K3BrI2 (P-3m1); HSE06 hybrid DFT; E_f -1.76 eV/atom
rutile GeO2, +1% uniaxial strain along [110]; r2SCAN meta-GGA (remark: without LO-TO splitting); highest phonon wavenumber at q = 0 (without LO–TO splitting) 845 cm^-1; vs expt.: unstrained GeO2 (rutile, P42/mnm): highest zone-centre phonon 870 cm⁻¹ (single crystal, nonpolarized backscattering Raman)